Computed values

trigonal CuCdGaO3 (#156), at p = 8 GPa
functional: DFT (PBEsol)
V/N: 10.5 Å^3/atom

monoclinic AlTaS2Se2 (#6)
functional: r2SCAN+D3(BJ)
V/N: 21.3 Å^3/atom

H2NiO2 (P-3m1), +1.5% biaxial strain in the (0001) plane
functional: r2SCAN+rVV10
V/N: 7.6 Å^3/atom
expt.: unstrained H2NiO2 (P-3m1): volume = 7.80 Å³/atom (293 K, diffraction)

monoclinic Pb8SeTe7 (#12), under uniaxial strain of -0.8% in the [010] direction
functional: PET-MAD-S 1.6 (machine-learned potential)
V/N: 34.4 Å^3/atom

TlInTe3 (R3m)
functional: PBE+D3(BJ)
V/N: 30.2 Å^3/atom

Cs2Ag3CrO4 (Ibam)
functional: PBE+U
V/N: 21.7 Å^3/atom

trigonal B2PSb (#156)
functional: PET-OMAD-S (machine-learned potential)
V/N: 14.5 Å^3/atom

rhombohedral Hf2Si4C5 (#166)
functional: rVV10
V/N: 12.0 Å^3/atom

tetragonal ScZnAlC2 (#115)
functional: DFT (PBEsol)
V/N: 13.2 Å^3/atom

TiTaVSi6 (P2), -2% biaxial strain in the (001) plane
functional: AM05
V/N: 13.0 Å^3/atom

orthorhombic Cs2Au2Br5Cl (#42)
functional: DFT (PBE)
V/N: 36.6 Å^3/atom

cubic InC (#225)
functional: optB88-vdW
V/N: 14.1 Å^3/atom